tetragonal ZrO2, at 20 GPa
functional: rigid-ion Morse (force field)
remark: doubtful
V/N: 10 A^3/atom
expt.: ZrO2 (P42/nmc) at ambient pressure: volume 11.13 Å³/atom (diffraction)

Al2Ga2SbAs3 in Pmm2, No. 25
functional: optB88-vdW
V/N: 26 A^3/atom

Ti2MoAlN2 in Imm2, No. 44
functional: PET-MAD-S 1.6 (machine-learned potential)
V/N: 12 A^3/atom

VNbP2 in P-3m1, No. 164
functional: r2SCAN+SOC
V/N: 15 A^3/atom

ordered In0.125Al0.875N in P3m1, No. 156
functional: SCAN
V/N: 11 A^3/atom

BaSrAl4S4Se4 in C222, at 2 GPa
functional: r2SCAN
V/N: 25 A^3/atom

LuTaSe4 in P2/c, No. 13
functional: BEEF-vdW
V/N: 25 A^3/atom

PtAgCu2 in P4mm, No. 99
functional: MACE-MPA-0 (machine-learned potential)
V/N: 14 A^3/atom

PbTi2SnO6 in Amm2, No. 38
functional: SevenNet-l3i5 (machine-learned potential)
V/N: 14 A^3/atom

Hf2Ti3MoN6 in P-3m1, No. 164
functional: PET-MAD-S 1.6 (machine-learned potential)
V/N: 10 A^3/atom

Sn3O4 in P21/c, No. 14
functional: r2SCAN+rVV10
V/N: 16 A^3/atom

In3AlP3Sb in R3m, No. 160
functional: LDA
V/N: 26 A^3/atom

BaMgPt2In in I-4m2, No. 119
functional: HSE06
V/N: 24 A^3/atom

Ca2N2F in C2/c, -1% biaxial strain in the (001) plane
functional: PET-OMat-S (machine-learned potential)
V/N: 15 A^3/atom

SiGe4C in P3m1, at 3 GPa
functional: HSE06
V/N: 18 A^3/atom

cubic Pb2ScNbO6 in Fm-3m, No. 225
functional: r2SCAN+rVV10+SOC
V/N: 13 A^3/atom

AgHg2GaTe4 in I-42m, No. 121
functional: HSE06
V/N: 33 A^3/atom

K2CdZnP2 in P-6m2, No. 187
functional: HSE06
V/N: 27 A^3/atom

Ga2InAsSb2 in Imm2, +3% uniaxial strain along [001]
functional: PBEsol
V/N: 29 A^3/atom

Sc3Co2Sn in P4/mmm
functional: SevenNet-0 (machine-learned potential)
V/N: 18 A^3/atom

HfSiC2 in P3m1, No. 156, -0.5% uniaxial strain along [0001]
functional: PBEsol
V/N: 13 A^3/atom

YFe2Ga2C in P4/mmm, No. 123, +3% biaxial strain in the (001) plane
functional: PBEsol
V/N: 14 A^3/atom

CsRbAuF6 in Cm, No. 8
functional: PBEsol
V/N: 18 A^3/atom

InGaS3 in Cmc21
functional: SCAN+rVV10
V/N: 22 A^3/atom

zincblende HgSe in F-43m, No. 216
functional: PBEsol
V/N: 29 A^3/atom
expt.: volume 28.15 Å³/atom (diffraction)

Ca2LaTaO6 in R-3, No. 148, at 10 GPa
functional: PBEsol
V/N: 13 A^3/atom

PdAgO2 in Pmmm, +1% biaxial strain in the (001) plane
functional: PBEsol
V/N: 14 A^3/atom

PtPd2 in P-3m1, No. 164, +1% biaxial strain in the (0001) plane
functional: r2SCAN
V/N: 15 A^3/atom

ZnTe in R3m, No. 160
functional: PET-OMat-S+D3(BJ) (machine-learned potential)
V/N: 28 A^3/atom
expt.: ZnTe (F-43m): volume 28.22 Å³/atom (diffraction)

ZnGe in C2/m, No. 12
functional: LDA
V/N: 19 A^3/atom

Ge5SnS5Te in P3m1, No. 156
functional: r2SCAN
remark: doubtful: it relaxed to a cell whose proportions differ from the given one's by over 8%
V/N: 26 A^3/atom

IrPt2Ni in Pmmm, No. 47
functional: PET-OMat-S (machine-learned potential)
V/N: 14 A^3/atom